NaGaSi2O6 [P43212] by r2SCAN -> volume 13.1 Å³ per atom [measured: NaGaSi2O6 (C2/c): volume = 10.40 Å³/atom (110 K, diffraction)]
Li3Zr2Ir4Te12 [Pm] by r²SCAN+rVV10 -> net magnetic moment 0.00 μB per atom